DFT-r2SCAN gives indium tin silicide (In$_{2}$Sn$_{3}$Si$_{2}$) (space group P1, no. 1) a formation energy of 0.1 eV/atom.

DFT-r2SCAN predicts that W2RhZn (space group P4/mmm) has a volume of 15 Å³/atom.

r2SCAN+rVV10 gives lutetium indium phosphide (Lu$_{2}$In$_{3}$P$_{5}$) (space group P2$_{1}$/c, no. 14) a density of 6.12 g/cm³, an energy above competing phases of 71 meV/atom, a cohesive energy of 4.35 eV/atom and a states at Fermi level of 0.10 per eV per atom.

DFT-r2SCAN predicts that zirconium titanium chromium germanide (ZrTiCr$_{2}$Ge$_{2}$) (space group Pmc2$_{1}$, no. 26) has a volume of 16 Å³/atom.

r2SCANh gives cupric oxide (space group Cccm, no. 66) a computed band gap of 1.8 eV.

r2SCAN+U gives VF2 (space group P42/mnm) a density of 3.94 g/cm³ and an energy above competing phases of -142 meV/atom. Experimentally, it has a density of 3.96 g/cm³ (293 K).

HSE06+D3 gives BiPtTiO6 (space group P212121) a formation energy of -1.5 eV/atom.

DFT-r2SCAN predicts that FeGa$_{2}$Sn intermetallic (space group P$\bar{1}$, no. 2) has a density of 6.83 g/cm³, an energy above competing phases of 106 meV/atom, a cohesive energy of 3.38 eV/atom and a states at Fermi level of 0.15 per eV per atom.

r2SCAN+U gives SrGe2O5 (space group P212121) a formation energy of -2.3 eV/atom.

DFT-r2SCAN gives MgCrRu2 (space group Fm-3m) a bulk modulus of 220 GPa.

r2SCAN+rVV10 predicts that Ru$_{2}$P$_{2}$S (space group Pnma, no. 62) has a formation energy of -0.6 eV/atom.

DFT-r2SCAN predicts that PtIr2O6 (space group Pmn21) (remark: the magnetic order is undecided) has a largest atomic moment of 0.25 μB, a magnetisation of 0.04 T, a size of the spin polarisation at Fermi level of 3 % and a lead of parallel spins over the best other order of -2 meV per magnetic atom.

r2SCAN+rVV10 predicts that BeSi2O5 (space group Aem2) has a density of 2.65 g/cm³, an energy above competing phases of 39 meV/atom and a cohesive energy of 6.49 eV/atom.

DFT-HSE06 gives barium monoferrite (BaFe$_{2}$S$_{4}$) (space group I4/m, no. 87) a computed band gap of 2.4 eV.

r2SCAN+rVV10 gives ZnMn$_{2}$SiS$_{5}$ (space group P2$_{1}$, no. 4) a largest atomic moment of 4.14 μB, a magnetisation of 0.00 T and a lead of parallel spins over the best other order of -82 meV per magnetic atom.

DFT-r2SCAN gives D019 Fe$_{3}$Ga (space group P6$_{3}$/mmc, no. 194) a self-consistent anisotropy field in r2SCAN of -0.8 T, a self-consistent magnetic hardness κ in r2SCAN of 0.00, a self-consistent bound on the energy product in r2SCAN of 0 kJ/m³ and a magnetisation μ0M in r2SCAN of 1.78 T.

DFT-r2SCAN predicts that Rb$_{7}$Mg$_{3}$Os$_{2}$Ta$_{2}$O$_{12}$F$_{9}$ (space group P4/nmm, no. 129) has a net magnetic moment of 0.0 μB/atom.

r2SCAN+rVV10 predicts that the (130) surface of Mg2HfSe4 (space group Cmmm) has a surface energy of 0.7 J/m2.

r2SCAN+U gives LiMnO2 (space group I41/a) a volume of 9 Å³/atom. Measurements on LiMnO2 (Pmmn) find a volume of 9.23 Å³/atom (diffraction).

DFT-r2SCAN gives technetium osmium antimonide (TcOsSb$_{4}$) (space group P2/m, no. 10) a density of 9.72 g/cm³, a cohesive energy of 4.14 eV/atom and a states at Fermi level of 0.37 per eV per atom.

r2SCAN+U gives Mn4VO10 (space group P42/mnm) a shear modulus of 126 GPa and a Young's modulus of 322 GPa.

DFT-r2SCAN gives Sc2NbO5 (space group C2/m) a formation energy of -3.4 eV/atom.

DFT-HSE06 predicts that Cu2V2O7 (space group Fdd2) has a computed least direct gap of 3.51 eV.

DFT-r2SCAN gives the (001) face of zinc platinum sulfide (ZnPtS$_{2}$) (space group P4$_{2}$/mmc, no. 131) an ionization energy of 5.2 eV.

DFT-r2SCAN predicts that Mn$_{2}$Pd intermetallic (space group Cmmm, no. 65) has a net magnetic moment of 0.0 μB/atom.

r2SCAN+U gives Cu3MnO4 (space group P-43m) a volume of 12 Å³/atom.

r2SCAN+U gives Ga2SnVO6 (space group R3) a shear modulus of 92 GPa and a Young's modulus of 240 GPa.

DFT-r2SCAN predicts that Ba$_{3}$CaGeN$_{4}$ (space group P2$_{1}$/c, no. 14) has a formation energy of -0.7 eV/atom.

r2SCAN+rVV10 predicts that scandium titanium manganese phosphide (Sc$_{3}$TiMnP$_{5}$) (space group P4/nmm, no. 129) has a density of 3.39 g/cm³, an energy above competing phases of 237 meV/atom, a cohesive energy of 5.05 eV/atom and a states at Fermi level of 0.32 per eV per atom.

DFT-r2SCAN gives hafnium zirconium oxide (HfZr$_{2}$O$_{6}$) (space group R$\bar{3}$m, no. 166) a net magnetic moment of 0.0 μB/atom.

DFT-r2SCAN gives zinc molybdenum oxide (Zn$_{3}$MoO$_{5}$) (space group P6$_{3}$/mmc, no. 194) a volume of 13 Å³/atom.

r2SCAN+rVV10 predicts that Zn$_{2}$(CO$_{3}$)S (space group Pna2$_{1}$, no. 33) has a net magnetic moment of 0.0 μB/atom.